{"formula": "Na", "sg": "Im-3m", "xc": "r2SCAN", "volume [Å³/atom]": 38.7, "measured": "volume = 37.98 Å³/atom (78 K, diffraction)"}
{"formula": "NbP", "sg": "F-43m", "xc": "revPBE", "volume [Å³/atom]": 22.0}
{"formula": "21R-silicon carbide", "case": "biaxial ε_∥ = -1.6%, (0001) plane", "xc": "PBE", "volume [Å³/atom]": 10.2, "measured": "unstrained SiC (P3m1): volume = 10.33 Å³/atom (diffraction)"}
{"formula": "CdZnSSe", "sg": "Pmm2", "case": "-1.6% biaxial strain in the (001) plane", "xc": "SevenNet-0 (machine-learned potential)", "volume [Å³/atom]": 24.5}
{"formula": "ordered W0.5Mo0.5O3", "sg": "#123", "case": "pressurized to 7.5 GPa", "xc": "r2SCAN", "volume [Å³/atom]": 13.3}
{"formula": "K3NaCrCl6", "sg": "R-3m", "case": "at 8 GPa", "xc": "PBEsol", "volume [Å³/atom]": 21.7}
{"formula": "SnTiBa2O6", "sg": "#123", "case": "pressurized to 16 GPa", "xc": "PBEsol", "volume [Å³/atom]": 12.2}
{"formula": "TaPb2ScO6", "sg": "#25", "case": "under uniaxial strain of -1% in the [100] direction", "xc": "SevenNet-0 (machine-learned potential)", "volume [Å³/atom]": 14.2}
{"formula": "Sr2BaO3", "sg": "#164", "case": "P-3m1 atomic arrangement with 33% mixed pairs", "xc": "rigid-ion Morse (force field)", "volume [Å³/atom]": 18.2}
{"formula": "magnesium titanate (MgTiO3)", "sg": "#12", "xc": "SevenNet-0 (machine-learned potential)", "volume [Å³/atom]": 11.9, "measured": "MgTiO3 (R-3): volume = 10.25 Å³/atom (diffraction)"}
{"formula": "Sn4InPdY2", "sg": "#123", "case": "under uniaxial strain of +3% in the [110] direction", "xc": "PBE", "volume [Å³/atom]": 24.8}
{"formula": "dipotassium disulfide (KS)", "sg": "#194", "xc": "BLYP", "volume [Å³/atom]": 32.6}
{"formula": "CrO3", "sg": "Ama2", "case": "-0.8% biaxial strain in the (010) plane", "xc": "PET-MAD-S 1.6+D3(BJ) (machine-learned potential)", "volume [Å³/atom]": 13.8, "measured": "unstrained CrO3 (Ama2): volume = 14.71 Å³/atom (diffraction)"}
{"formula": "TiTa2Al9", "sg": "Fmmm", "case": "+1% biaxial strain in the (001) plane", "xc": "PET-OMat-S (machine-learned potential)", "volume [Å³/atom]": 16.2}
{"formula": "ordered AlP0.375As0.625", "sg": "#160", "case": "biaxial ε_∥ = +2%, (0001) plane", "xc": "GFN1-xTB (tight binding)", "volume [Å³/atom]": 22.1}
{"formula": "GeSi2O6", "sg": "#21", "case": "pressurized to 3 GPa", "xc": "PET-MAD-S 1.6 (machine-learned potential)", "volume [Å³/atom]": 14.2}
{"formula": "AlNO4", "sg": "P3121", "xc": "PET-MAD-S 1.6 (machine-learned potential)", "volume [Å³/atom]": 9.9}
{"formula": "SiSn", "sg": "P-3m1", "xc": "PET-MAD-S 1.6 (machine-learned potential)", "volume [Å³/atom]": 27.1}
{"formula": "λ-manganese dioxide", "xc": "PET-OMat-S (machine-learned potential)", "volume [Å³/atom]": 11.6, "measured": "MnO2 (P42/mnm): volume = 9.26 Å³/atom (diffraction)"}
{"formula": "In3P2As", "sg": "P3m1", "case": "-0.5% biaxial strain in the (0001) plane", "xc": "GFN1-xTB (tight binding)", "volume [Å³/atom]": 26.9}
{"formula": "ordered Sc0.75Al0.25N", "sg": "#215", "case": "under uniaxial strain of +1.5% in the [110] direction", "xc": "SevenNet-0+D3(BJ) (machine-learned potential)", "volume [Å³/atom]": 13.3}
{"formula": "LuGe2TaO6", "sg": "#225", "xc": "MACE-MPA-0 (machine-learned potential)", "volume [Å³/atom]": 14.0}
{"formula": "SnCuIn2", "sg": "#225", "xc": "PBEsol", "volume [Å³/atom]": 22.2}
{"formula": "ordered Al0.5Ga0.5Bi", "sg": "#123", "xc": "PBE", "volume [Å³/atom]": 25.9}